{"compound": "PbZnS2", "space_group": "#186", "method": "r2SCAN+rVV10", "remark": "without LO-TO splitting", "top optical phonon [cm-1]": 354}
{"compound": "LiPbN", "space_group": "#131", "system": "under 4.5 GPa pressure", "method": "DFT-PBE", "remark": "without LO-TO splitting", "top optical phonon [cm-1]": 811}
{"compound": "zinc-blende InP", "space_group": "F-43m", "system": "+0.8% uniaxial strain along [001]", "method": "Vashishta (force field)", "remark": "without LO-TO splitting", "top optical phonon [cm-1]": 319, "observed": "unstrained InP (zinc blende, F-43m): highest zone-centre phonon 305 cm⁻¹ (single crystal, 300 K, Raman scattering)"}
{"compound": "lead(II) oxide", "system": "2D slab, at the lattice parameters of SnO", "method": "DFT (LDA)", "remark": "doubtful: it relaxed to a cell whose proportions differ from the given one's by over 8%; without LO-TO splitting", "top optical phonon [cm-1]": 529}
{"compound": "TiCoCuAl", "space_group": "#99", "method": "PET-OMat-S (machine-learned potential)", "remark": "without LO-TO splitting", "top optical phonon [cm-1]": 309}
{"compound": "ordered Sn0.5Ge0.2Si0.3", "space_group": "#160", "method": "PET-MAD-S 1.6 (machine-learned potential)", "remark": "without LO-TO splitting", "top optical phonon [cm-1]": 443}
{"compound": "Ge2Si", "space_group": "#156", "method": "PET-OMat-S (machine-learned potential)", "remark": "without LO-TO splitting", "top optical phonon [cm-1]": 390}
{"compound": "YGaAlN3", "space_group": "#156", "method": "PET-OMat-S (machine-learned potential)", "remark": "without LO-TO splitting", "top optical phonon [cm-1]": 628}